| Formula | Space group | System | Theory | Remark | Result | experiment |
|---|---|---|---|---|---|---|
| hexagonal gallium arsenide (GaAs) | P63/mmc | - | GFN1-xTB (tight binding) | - | average volume per atom 19.8 Å³ per atom | GaAs (F-43m): volume 22.59 Å³/atom (diffraction) |
| cubic molybdenum nickel silicide (MoNiSi) | F-43m | - | SevenNet-l3i5 (machine-learned potential) | - | average volume per atom 14.6 Å³ per atom | - |
| K2TaNbO6 | P4/mmm | +5.4% shear strain between [001] and [100] | DFT (PBE) | doubtful | electron effective mass 0.39 m0 | - |
| tetragonal ruthenium palladium germanide (RuPdGe) | P4/nmm | -1.5% biaxial strain in the (001) plane | DFT (PBEsol) | - | mean density of states in a window of roughly ±0.2 eV centred on E_F 1.281 states/eV per atom; largest single-site spin moment (m_max) 0.000 μB | - |
| CoSbS | P213 | -0.5% uniaxial strain along [001] | PBE0 | doubtful: the step to a band edge, which was taken from another method's bands, may not hold here | calculated lowest direct band-gap energy E_dir 2.257 eV | unstrained CoSbS (pararammelsbergite type, Pbca): band gap 0.5 eV (thermal gap, from data above 600 K, resistivity vs temperature) |
| trigonal Ge1 In3 Sb1 Se7 | P3m1 | -2.25% biaxial strain in the (0001) plane | rVV10 | - | strain perpendicular to the (0001) plane 2.401 % | - |
| tetragonal ordered AgI0.5Br0.5 | P4/mmm | - | PET-OMat-S (machine-learned potential) | - | ΔE_f -0.35 eV/atom | - |
| cubic Pt-Ag compound PtAg3 | Pm-3m | - | DFT (PBEsol) | - | second-order elastic constant C44 62.09 GPa; ν_H 0.378; speed of sound (longitudinal, polycrystalline) 3.938 km/s; v_t (polycrystal) 1.742 km/s; elastic Debye temperature θ_D 231.8 K | - |
| orthorhombic perovskite RbNbO3 | - | -1.5% biaxial strain in the (001) plane | DFT (PBEsol) | - | unit cell dimension a 3.925 Å; lattice constant b 5.706 Å; c-axis length 5.875 Å; theoretical density 5.714 g cm⁻³; average nearest-neighbor distance 2.076 Å; shortest O nearest-neighbour distance 1.867 Å | RbNbO3 (orthorhombic perovskite, Amm2): a = 3.994, b = 5.822, c = 5.865 Å (single crystal, 293 K, single-crystal XRD, on the paper's own axes) |
| hexagonal sodium niobium sulfide (NaNbS2) | P63/mmc | -3.6% biaxial strain in the (10-10) plane | DFT (PBE) | - | lowest ω_opt(Γ) (< 0 if imaginary) 60.64 cm-1 | - |
| hcp Nb | P63/mmc | - | DFT (PBEsol) | - | average volume per atom 18.0 Å³ per atom | Nb (Im-3m): volume 18.07 Å³/atom (diffraction) |
| rhombohedral lead scandium telluride (PbSc2Te4) | R-3m | - | LDA (VWN) | - | electron effective mass 1.54 m0 | - |